First-principles data

Calculations on NaFeS2 (P1) with r2SCAN yield a formation enthalpy of -0.8 eV per atom.
With r2SCAN, we obtain for Dy₅Rh₆Sn₁₈ (F-43m, No. 216) a mean atomic volume of 23 A^3/atom.
Calculations on Tl₂AgGaF₆ (Fm-3m, No. 225) with HSE06 yield a calculated minimum direct energy gap of 4.57 eV.
With r2SCAN+D4, we obtain for IrPTe (Pmn21) a formation enthalpy of -0.6 eV per atom.
With r2SCAN, we obtain for CaNiAs (P6₃/mmc, No. 194) a bulk modulus B of 82 GPa.
With HSEsol, we obtain for LiCd₂AlS₄ (Pm, No. 6) a mean atomic volume of 22 A^3/atom.
With PBE, we obtain for Ta4SnTe (Pmma) a net magnetization of 0.0 μB/atom.
Calculations on Eu(PF₆)Cl (R3m, No. 160) with the Hubbard-I limit (on PBEsol, with multiplets scaled to measurement) yield a valence state of the f-block ion (Hubbard-I limit) of 2.
Calculations on Cs₃BAs₂ (Immm, No. 71) with PBE yield a mean atomic volume of 42 A^3/atom.
With r2SCAN+rVV10, we obtain for Nd₃(OH)₉·4H₂O (Pm, No. 6) a mass per unit volume of 3.88 g/cm^3 and an energy relative to competing phases of 20 meV per atom.
With r2SCAN, we obtain for Ni₃TeO₆ (R-3, No. 148) a mass per unit volume of 6.43 g/cm^3, an energy relative to competing phases of -33 meV per atom and a cohesive energy of the solid of 4.50 eV per atom.
Calculations on Rb₂HgCl₂F₂ (I4/mmm, No. 139) with HSE06 yield a calculated Eg of 3.6 eV.
Calculations on NiMnCl₆ (R-3, No. 148) with r2SCAN yield a mass per unit volume of 3.34 g/cm^3, an energy relative to competing phases of 88 meV per atom and a cohesive energy of the solid of 2.96 eV per atom.
As measured, Zn2Mo3O8 (P63mc) has a smallest direct gap of 1.9 eV (single crystal, photoelectrochemical photocurrent spectrum). With HSE06, we obtain for Zn2Mo3O8 (P3m1) a calculated minimum direct energy gap of 2.97 eV.
Measurements on ThFe4P12 (Im-3) find a volume of 13.96 Å³/atom (diffraction). With r2SCAN, at 300 K with vibrations, we obtain for ThFe4P12 (Im-3) a r2SCAN volume at 300 K including vibrational effects of 13.98 A^3/atom.
With r2SCANh, we obtain for chalcopyrite MgSnP₂ a net magnetization of 0.0 μB/atom.
With r2SCAN+U, we obtain for CrTiO₃ (P2/m, No. 10) a net magnetization of 0.0 μB/atom.
With r2SCAN, we obtain for FrLiMg2Bi2 (P-3m1) a mean atomic volume of 33 A^3/atom.
With r2SCAN, we obtain for PaOs₂Si₂ (I4/mmm, No. 139) a mass per unit volume of 13.36 g/cm^3, an energy relative to competing phases of -37 meV per atom, a cohesive energy of the solid of 7.10 eV per atom and a DOS(EF) of 0.51 per eV per atom.
Measurements on GaN (F-43m) find a band gap of 3.3 eV (zincblende, 0 K) and a density of 6.095 g/cm³ (zincblende). Calculations on zinc-blende GaN (F-43m) with r2SCANh yield a calculated minimum direct energy gap of 2.93 eV, a mass per unit volume of 6.16 g/cm^3 and an energy relative to competing phases of 8 meV per atom.
Calculations on half-Heusler LaPtBi (F-43m) with r2SCAN+rVV10 yield a net magnetization of 0.0 μB/atom.
With r2SCAN+U, we obtain for KWF₇ (R3, No. 146) a calculated Eg of 5.0 eV.
Calculations on MgMn₄Te₅ (Cmcm, No. 63) with r2SCAN+rVV10 yield a mean atomic volume of 24 A^3/atom.
Calculations on HfGeF₈ (Cccm, No. 66) with HSE06 yield a calculated Eg of 8.4 eV.